formula  symmetry  system  experimental value  theory  remark  result
TiCrP8  C2  -  -  GGA-PBEsol  -  average volume per atom 16 A^3/atom
2H-tantalum diselenide  -  point defect La_Ta, 1/8 substitution  -  rVV10  -  substitutional energy -0.1 eV
Ra2SrPo3  P-3m1, no. 164  (10-10) surface plane, film 13.1 angstroms in thickness  -  GGA-PBEsol  doubtful: the cell's symmetry or starting geometry may have kept it from a lower structure  E_vac − E_CBM 3.2 eV
ordered Mg0.2Hg0.8Se  I-4m2, no. 119  (100) surface plane, film 6.5 angstroms in thickness  -  AM05  -  IP 5.1 eV
Cd4Hg2SeSTe4  C222  -  -  revTPSS  doubtful: it includes the strain energy of another functional's geometry  formation energy per atom -0.3 eV atom⁻¹
Fr2CuF6  Fm-3m, no. 225  point defect H_i⁰, 36 atoms per supercell  -  r²SCAN  doubtful  spin polarisation in the vicinity of the Fermi level 99.04 %; total magnetic moment per cell 5 μ_B
TlI-type thallium bromide  -  -  TlBr (Pm-3m): formation enthalpy -173.2 kJ/mol (298.15 K)  HSE  doubtful: it includes the strain energy of another functional's geometry  formation energy per atom -1.0 eV atom⁻¹
Sm2Fe2O3Se2  I4/mmm, no. 139  -  -  GGA-PBEsol  -  average volume per atom 15 A^3/atom
Hf2NiCu3Al2  P3m1, no. 156  (11-20) surface plane, film 6.2 angstroms in thickness  -  HSE  -  workfunction 4.6 eV
CdAl2SnO6  R3, no. 146  point defect Tl_Cd, 1/7 substitution  -  AM05  doubtful: the moment doesn't fit the electron count, so bands are partly filled on this k-mesh  computed largest energy gap near the Fermi level 1.870 eV; computed HOMO-LUMO energy gap ΔE_HL 0.000 eV
NaSrBi  P-62m, no. 189  (10-10) surface plane, film 21.6 angstroms in thickness  -  LAK  -  E_vac − E_CBM 2.7 eV
PdPtSn  P31m, no. 157  -  -  GAM  -  DOS within ~0.4 eV of E_F 0.248 states/eV per atom
BiNbO4 (bismuth niobate)  P-1, no. 2  -  band gap 3.36 eV (powder, diffuse reflectance)  HSE03  -  computed largest energy gap near the Fermi level 3.723 eV; computed HOMO-LUMO energy gap ΔE_HL 3.723 eV
keutschite (AgCu2AsS4)  -  point defect S_As⁰, 40-atom supercell, referenced to the pure elements  -  r²SCAN  -  E_f 2.2 eV
La2CoPt3Ge4  C222, no. 21  point defect Rh_Pt (4-fold site), 1/9 substitution  -  HSE  -  DOS within ~0.4 eV of E_F 0.397 states/eV per atom; spin polarisation in the vicinity of the Fermi level -3.66 %; total magnetic moment per cell 5.529 μ_B; highest spin moment of any atom 1.896 μ_B
LuO2  C2/m, no. 12  -  -  r²SCAN  -  G_H 78.06 GPa; VRH-averaged elastic modulus E 203.7 GPa; ν_H 0.305; longitudinal sound velocity v_l (polycrystalline) 5.421 km s⁻¹; transverse elastic wave velocity in the polycrystal 2.872 km s⁻¹; θ_D from the mean sound velocity 416.2 K
Ni2Zr2Ge3  Cmcm, no. 63  -  -  HSE  -  DOS within ~0.4 eV of E_F 0.311 states/eV per atom
Mn3Pt  Pm-3m, no. 221  (311) surface plane, film 4.3 angstroms in thickness  -  r²SCAN  -  net spin moment 3.4 Bohr magnetons per atom
MoCo8  I4/mmm, no. 139  (110) surface plane, film 15.8 angstroms in thickness  -  r²SCAN  doubtful  workfunction 4.3 eV
Ca2PbI6  P-31m  neutral O interstitial, 27-atom cell  -  rVV10  -  computed largest energy gap near the Fermi level 1.845 eV; computed HOMO-LUMO energy gap ΔE_HL 1.845 eV
CaY2Te3  P-3m1, no. 164  (11-20) surface plane, film 4.4 angstroms in thickness  -  HSE  -  E_vac − E_CBM 2.8 eV
Ir2CoAl  -  (11-20) film, about 8 Å thick, with Ag for the outermost Al  -  DFT-LDA  -  computed E_g 0.0 eV
Hf4Zr3Ti3CuRh  R3m, no. 160  -  -  PET-OMAD-S (machine-learned potential)  -  average volume per atom 19 A^3/atom
Pt5Pd4  Immm, no. 71  (001) surface plane, film 11.7 angstroms in thickness  -  GGA-PBEsol  -  specific surface energy 2.2 J/m2
BaLaF5  C2/c, no. 15  point defect Y_Ba, 1/6 substitution  -  HSE  doubtful: it includes the strain energy of another functional's geometry  substitutional energy 3.2 eV
ordered Mo0.5W0.5Ni4  P2/m, no. 10  -  -  GGA-PBEsol  -  bulk elastic modulus 228 GPa
Cu2CoCrO4  C2/m, no. 12  point defect F_O (next to 3 Co and 1 Cu), 1/16 substitution  -  GGA-PBEsol  -  total magnetic moment per cell 1 μ_B; highest spin moment of any atom 2.349 μ_B
Zr2TiPdNi3As4  Pm, no. 6  point defect Rh_Pd, 1/4 substitution  -  r²SCAN  -  computed HOMO-LUMO energy gap ΔE_HL 0.000 eV
Ga2AlTe4  I-42m, no. 121  -  -  GGA-PBEsol  -  density 5.209 g/cm3; ⟨d_NN⟩ 2.654 Å; lattice parameter a 6.079 Å; lattice constant c 11.68 Å; average bond length from Ga to its 4 closest atoms 2.707 Å
AgGa2Al3  C2/m, no. 12  (010) surface plane, film 8.7 angstroms in thickness  -  DFT-LDA  doubtful  DOS within ~0.2 eV of E_F 0.344 states/eV per atom
HfTiV2O8  -  (100)-oriented film, approximately 10 Å thick, indexed in the ordered unit cell, with S on the outermost O sites  -  r²SCAN  -  DOS within ~0.2 eV of E_F 0.285 states/eV per atom; spin polarisation in the vicinity of the Fermi level 86.87 %; highest spin moment of any atom 1.377 μ_B
CaLa4Zn5  P4/mmm, no. 123  (101) surface plane, film 10.8 angstroms in thickness  -  r2SCAN+rVV10  doubtful  DOS within ~0.2 eV of E_F 0.921 states/eV per atom